Al2PAs [P-4m2] was studied in r2SCAN (remark: without LO-TO splitting), where its top optical phonon equals 418 cm-1.
Within PET-OMat-S (machine-learned potential), In2Al3P2Sb3 [R3m] (at 1 GPa) (remark: without LO-TO splitting) is found to have a top optical phonon of 425 cm-1.
Within r²SCAN+rVV10, Cs2SrMnBr6 [No. 225] is found to have a volume of 35.4 Å³/atom.
YPd2Sn [No. 225] (5 GPa) was studied in PET-OMAD-S (machine-learned potential), where its volume equals 18.0 Å³/atom. In experiments on YPd2Sn (Fm-3m) at ambient pressure, the volume is 18.81 Å³/atom (diffraction).
WCu [No. 194] was studied in HISS, where its density of states within about 0.2 eV of the Fermi level equals 0.707 states/eV per atom and its mean Fermi velocity equals 3.463 10⁵ m/s.
CoPd2In2 [P3m1] was studied in PET-OMat-S (machine-learned potential), where its volume equals 18.3 Å³/atom.
Within HSE06, BaHfSiO5 [C2/c] is found to have a calculated band gap of 5.99 eV.
Within PET-MAD-S 1.6+D3(BJ) (machine-learned potential), ordered Mg0.25Hg0.25Zn0.5S [No. 160] is found to have a lowest optical phonon at the zone centre (negative if imaginary) of 27.45 cm⁻¹.
ScCo2BSi [Fmm2] was studied in HISS, where its density of states within about 0.4 eV of the Fermi level equals 0.228 states/eV per atom.
Within AM05, Ti4Si3Ge [Cm] (remark: doubtful: it includes the strain energy of another functional's geometry) is found to have an energy of formation of -0.81 eV/atom.
Within rev-vdW-DF2, Zr3Pd4P4 [I-42m] is found to have a volume of 17.4 Å³/atom.
Pb2HgSnSe4 [No. 10] was studied in HSE06, where its density of states within about 0.2 eV of the Fermi level equals 0.058 states/eV per atom.
cadmium hafnate (CdHfO3) [No. 161] was studied in optB88-vdW, where its volume equals 12.9 Å³/atom.
Within r2SCAN, potassium metatitanate (K2TiO3) [No. 44] is found to have a lowest optical phonon at the zone centre (negative if imaginary) of 118.6 cm⁻¹, a mean lattice thermal conductivity at 300 K of 4.605 W/(m K) and a mean lattice thermal conductivity at 300 K with a single isotope of each element of 4.621 W/(m K).
Within HISS, ordered La3N2Te0.5S0.5 [No. 12] is found to have a density of states within about 0.4 eV of the Fermi level of 0.193 states/eV per atom.
Within r2SCAN, Ti2AlC [R-3m] (remark: without LO-TO splitting) is found to have a top optical phonon of 652 cm-1.